Computed values

Ga3AlN4 in P-43m, +1.6% biaxial strain in the (001) plane; DD-r2SCANH; theoretical band gap 3.87 eV; vs expt.: Al0.25Ga0.75N (alloy): optical gap = 4.2 eV (film, nanostructure, 10 K, approximate absorption edge, waveguide layer in GaN quantum dot heterostructure, photoluminescence excitation)
Al₄Se₃SCl₄ in P3m1; LDA; theoretical band gap 3.41 eV
AgCuV₂O₄ in P6̄m2; PBEsol+DMFT; theoretical band gap 0.00 eV
W2Se3Te in P3m1; HSE06; theoretical band gap 1.32 eV
NbZr₂TiN₄ in Pmm2; HSE06; theoretical band gap 0.00 eV
Cu3Au-type Ni₃In, -1.2% [001] uniaxial strain; HSE06; theoretical band gap 0.00 eV; vs expt.: unstrained Ni3In (P63/mmc): band gap = 0 eV (a metal, no gap)
LiTiPdGa in F4̄3m; PBEsol+DMFT; theoretical band gap 0.64 eV
PdNiSn₄ in P4/mmm, under 4 GPa pressure; HSE06; theoretical band gap 0.00 eV
Ag2InGaSe4 in I-42m; r2SCANh; theoretical band gap 0.86 eV; vs expt.: AgGa0.5In0.5Se2 (alloy, I-42d): band gap = 1.4 eV (optical transmission edge)
Sr₂MnSnO₆ in I4/m, (001)-plane biaxial strain: +1.2%; HSE06; theoretical band gap 1.84 eV
BiAsTe2S in P2/m, on the lattice of BiSbTe2S; HSE03; theoretical band gap 0.56 eV
KRbMgZn₂Se₄ in Cm; LDA; theoretical band gap 1.83 eV